formula, symmetry, case, method, result, measured
SnGaSr, #156, -, anisotropic Eliashberg theory in r2SCAN, superconducting temperature by anisotropic Eliashberg theory in r2SCAN 4.6 K, -
NbTiScB6, #187, -, r2SCAN, net moment 0.0 μB per atom, -
HgSbO3, #92, -, r2SCAN, shear modulus 66 GPa; Young's modulus 168 GPa, -
Sn3BaS4, #146, -, r2SCAN+rVV10, density 4.52 g/cm³; energy above competing phases 33 meV/atom; cohesive energy 4.12 eV/atom, -
HgK2Cl4, #55, -, r2SCAN+rVV10, energy of formation -1.7 eV per atom, -
Nb2VO4, Pbcn, -, "a learned potential, on a structure that the potential relaxed and DFT didn't", "volume by a learned potential, on a structure that it relaxed and DFT didn't 10.92 Å³ per atom; formation energy by a learned potential, on a structure that it relaxed and DFT didn't -2.377 eV per atom; energy above rivals by a learned potential, on a structure that it relaxed and DFT didn't 87 meV per atom", -
Li2O2, R3m, -, HSE06, calculated band gap 4.1 eV, "Li2O2 (P63/mmc): optical gap = 3.0 eV (powder, 295 K, UV/Vis diffuse reflectance)"
orthorhombic perovskite sodium trifluoromanganate, -, -, "HSE06, on the structure from r2SCAN+U", electronic permittivity 2.11, -
Pt2Y2O7, #74, -, HSE06, volume 12 Å³ per atom, -
Hf4BN3, #221, -, r2SCAN, volume 12 Å³ per atom, -
ZnCdAs4, #22, (1 3 1) face, r2SCAN+rVV10, surface energy 0.7 J/m², -
NbTiO4, #7, -, r2SCAN+U, net moment 0.2 μB per atom, -
NiMg4O5, #194, temperature: 300, Boltzmann equation in r2SCAN+U, "mean width of the phonons, as a share of their frequency, at 300 K by the Boltzmann equation in r2SCAN+U 0.96 %; share of the lattice thermal conductivity that is tunnelling between modes at 300 K by the Boltzmann equation in r2SCAN+U 3.75 %", -
VFe6Co, I4/mmm, -, r2SCAN, volume 12 Å³ per atom, -
K3CuO2, P41212, -, "r2SCAN+U, at 300 K with vibrations", volume at 300 K with vibrations by r2SCAN+U 20.64 Å³ per atom, -
BeMgBN, #194, (10-12) face, r2SCAN, surface energy 1.7 J/m², -